{"formula": "InGaO3", "sg": "R3m", "xc": "PBEsol", "remark": "without LO-TO splitting", "top zone-centre optical mode [cm-1]": 613}
{"formula": "In2S3", "sg": "R-3m", "case": "-1.5% biaxial strain in the (0001) plane", "measured": "unstrained In2S3 (beta, I41/amd): highest zone-centre phonon 368 cm⁻¹ (300 K, Raman)", "xc": "PET-OMat-S+D3(BJ) (machine-learned potential)", "remark": "without LO-TO splitting", "top zone-centre optical mode [cm-1]": 303}
{"formula": "CsSr2AsCl2", "sg": "P-6m2", "xc": "PW91", "remark": "without LO-TO splitting", "top zone-centre optical mode [cm-1]": 178}
{"formula": "Si3Sn", "sg": "No. 115", "xc": "PBE", "remark": "without LO-TO splitting", "top zone-centre optical mode [cm-1]": 443}
{"formula": "B2 NiAl", "case": "+1% biaxial strain parallel to (001)", "xc": "MACE-MPA-0 (machine-learned potential)", "remark": "without LO-TO splitting", "top zone-centre optical mode [cm-1]": 271}
{"formula": "ZrTaCN", "sg": "P4/mmm", "xc": "MACE-MPA-0 (machine-learned potential)", "remark": "without LO-TO splitting", "top zone-centre optical mode [cm-1]": 517}
{"formula": "CdBe4S5", "sg": "R3m", "xc": "PET-OMAD-S (machine-learned potential)", "remark": "without LO-TO splitting", "top zone-centre optical mode [cm-1]": 641}
{"formula": "indium scandium nitride InSc4N5", "sg": "No. 87", "xc": "PET-MAD-S 1.6 (machine-learned potential)", "remark": "without LO-TO splitting", "top zone-centre optical mode [cm-1]": 548}
{"formula": "Al4SbPAs2", "sg": "No. 6", "case": "uniaxial [001] strain of +0.75%", "xc": "PBEsol", "remark": "without LO-TO splitting", "top zone-centre optical mode [cm-1]": 399}
{"formula": "barium copper oxide BaCu2O2", "sg": "No. 141", "xc": "PBE", "remark": "without LO-TO splitting", "top zone-centre optical mode [cm-1]": 582}
{"formula": "Fe-Mn-Ni compound Fe2Mn3Ni3", "sg": "No. 47", "xc": "PET-OMat-S (machine-learned potential)", "remark": "without LO-TO splitting", "top zone-centre optical mode [cm-1]": 268}
{"formula": "Rh6GeSi", "sg": "No. 123", "xc": "PET-OMat-S (machine-learned potential)", "remark": "without LO-TO splitting", "top zone-centre optical mode [cm-1]": 251}
{"formula": "GeSi3", "sg": "No. 156", "case": "+2% biaxial strain parallel to (10-10)", "measured": "Si0.75Ge0.25 (diamond-type random alloy, Fd-3m): highest zone-centre phonon 502 cm⁻¹ (film, 300 K, Raman scattering)", "xc": "LDA", "remark": "without LO-TO splitting", "top zone-centre optical mode [cm-1]": 482}
{"formula": "beta-GaSe", "sg": "P63/mmc", "case": "at 0.5 GPa", "measured": "GaSe (hexagonal layered (beta), P63/mmc) at ambient pressure: highest zone-centre phonon 306.4 cm⁻¹ (single crystal, Raman scattering)", "xc": "PBE+D3(BJ)", "remark": "without LO-TO splitting", "top zone-centre optical mode [cm-1]": 306}
{"formula": "PbSiAsSb", "sg": "No. 160", "xc": "LDA", "remark": "without LO-TO splitting", "top zone-centre optical mode [cm-1]": 430}
{"formula": "Hf2SSe3", "case": "atomically thin sheet, ε_biax = +3% in plane", "xc": "PBE", "remark": "without LO-TO splitting", "top zone-centre optical mode [cm-1]": 276}
{"formula": "In4P2AsBi", "sg": "No. 160", "xc": "SevenNet-l3i5 (machine-learned potential)", "remark": "without LO-TO splitting", "top zone-centre optical mode [cm-1]": 314}
{"formula": "aluminum phosphide AlP", "sg": "No. 186", "case": "under an applied pressure of 10 GPa", "xc": "PBE", "remark": "without LO-TO splitting", "top zone-centre optical mode [cm-1]": 478}
{"formula": "t-Se", "case": "uniaxial [1-100] strain of -3%", "measured": "unstrained Se (trigonal, P3121): highest zone-centre phonon 237 cm⁻¹ (A1 mode, Raman scattering)", "xc": "PBE+D3(BJ)", "remark": "without LO-TO splitting", "top zone-centre optical mode [cm-1]": 202}
{"formula": "NaYAsBr", "sg": "No. 123", "case": "-3% equibiaxial strain in (001), other strain components zero", "xc": "optB88-vdW", "remark": "without LO-TO splitting", "top zone-centre optical mode [cm-1]": 222}
{"formula": "B2NP", "sg": "R3m", "case": "+2.4% uniaxial strain along [0001], other dimensions held", "xc": "PET-MAD-S 1.6 (machine-learned potential)", "remark": "without LO-TO splitting", "top zone-centre optical mode [cm-1]": 961}
{"formula": "Bi2Se2Te", "case": "sheet, +1% biaxial strain in its plane", "xc": "PBE", "remark": "without LO-TO splitting", "top zone-centre optical mode [cm-1]": 160}
{"formula": "magnesium tin nitride MgSnN2", "sg": "No. 122", "xc": "vdW-DF-cx", "remark": "without LO-TO splitting", "top zone-centre optical mode [cm-1]": 617}
{"formula": "Hg3S2Se", "sg": "No. 156", "case": "under an applied pressure of 2 GPa", "xc": "Stillinger-Weber (force field)", "remark": "without LO-TO splitting", "top zone-centre optical mode [cm-1]": 353}
{"formula": "MgGeNP", "sg": "P3m1", "xc": "PBEsol", "remark": "without LO-TO splitting", "top zone-centre optical mode [cm-1]": 703}
{"formula": "InGaAsSb", "sg": "No. 160", "xc": "revPBE", "remark": "without LO-TO splitting", "top zone-centre optical mode [cm-1]": 209}
{"formula": "tin silicide SnSi7", "sg": "No. 38", "case": "-1% biaxial strain parallel to (001)", "xc": "GFN1-xTB (tight binding)", "remark": "without LO-TO splitting", "top zone-centre optical mode [cm-1]": 469}
{"formula": "Rb2SnBr3I3", "sg": "No. 42", "xc": "PBE", "remark": "without LO-TO splitting", "top zone-centre optical mode [cm-1]": 192}
{"formula": "tantalum zirconium titanium silicide TaZr2TiSi8", "sg": "No. 38", "xc": "PET-OMAD-S (machine-learned potential)", "remark": "without LO-TO splitting", "top zone-centre optical mode [cm-1]": 448}
{"formula": "Cd2SnGeO6", "sg": "No. 146", "case": "in the unit cell of Zn2SnGeO6", "xc": "PBE", "remark": "without LO-TO splitting", "top zone-centre optical mode [cm-1]": 797}
{"formula": "WSeO6", "sg": "No. 51", "xc": "MACE-MPA-0 (machine-learned potential)", "remark": "doubtful: it relaxed to a cell whose proportions differ from the given one's by over 8%; without LO-TO splitting", "top zone-centre optical mode [cm-1]": 976}
{"formula": "Ga2SeS", "case": "atomically thin sheet", "xc": "LDA", "remark": "without LO-TO splitting", "top zone-centre optical mode [cm-1]": 346}